First-principles data

1. pyrite-type HAlO2: DFT (LDA) mh* (harmonic average over directions) 1.083 m₀
2. intermetallic Co2Au (space group I4/mmm): SevenNet-0 (machine-learned potential) C44 58.99 GPa, Hill-averaged Poisson ratio 0.333, aggregate compressional wave velocity VP 3.759 km/s, polycrystalline transverse sound velocity 1.879 km/s, Debye characteristic temperature from elastic data 263.5 K
3. hexagonal ZIS (space group P63mc), -1% uniaxial strain along [1-100]: PBE+D3(BJ) softest optical mode frequency at q = 0 (negative if unstable) 17.64 cm⁻¹
4. NbGa3 (space group I4/mmm): DFT (r2SCAN) softest optical mode frequency at q = 0 (negative if unstable) 86.08 cm⁻¹
5. corundum-type In2O3 (space group R-3c): HSE06@PBE computed Eg^dir 2.456 eV [lab value: In2O3 (Ia-3): optical gap 3.75 eV (undoped)]
6. V2SbTe (space group P-6m2): PET-OMat-S (machine-learned potential) (remark: not the ground state) cell volume per atom 21.2 A^3/atom
7. SnSiO4 (space group P21), -1.5% biaxial strain in the (010) plane: rigid-ion Morse (force field) (remark: doubtful: it relaxed to a cell whose proportions differ from the given one's by over 8%) cell volume per atom 14.1 A^3/atom
8. HfTiSi2O8 (space group Pmmm), -1.5% biaxial strain in the (010) plane: GLLB-SC (remark: doubtful) effective mass of electrons 0.98 m₀
9. tantalum carbide Ta6C5 (space group C2/m): DFT (r2SCAN) cell volume per atom 12.0 A^3/atom
10. scandium indium oxide ScInO3 (space group P63/mmc): B3LYP computed electronic band gap 3.72 eV
11. scandium titanium aluminum nitride ScTi4AlN2 (space group P-6m2): MACE-MPA-0 (machine-learned potential) cell volume per atom 14.2 A^3/atom
12. indium aluminum phosphide InAl2P3 (space group P3m1), +2% uniaxial strain along [1-100]: DFT (PBEsol) computed Eg^dir 1.542 eV
13. Ag3NbS2Te2 (space group Cmm2): PET-OMat-S (machine-learned potential) enthalpy of formation -0.27 eV/atom
14. trigonal tellurium, +3.6% uniaxial strain along [0001], other dimensions held: DFT (PBE) (remark: without LO-TO splitting) highest-frequency Γ mode without LO–TO splitting 125 cm⁻¹ [lab value: unstrained Te (trigonal, P3121): highest zone-centre phonon 140 cm⁻¹ (300 K, Raman scattering)]
15. chromium tungsten nitride CrWN2 (space group P-6m2), -0.5% biaxial strain in the (0001) plane: DFT (LDA) density of states N(E) averaged over approximately EF ± 0.2 eV 0.781 states/eV per atom, mean carrier speed at the Fermi energy 3.499 10⁵ m/s, largest on-site spin moment 0.001 μ_B
16. MgPb2SSe2 (space group P-3m1): DFT (r2SCAN) computed Eg^dir 1.020 eV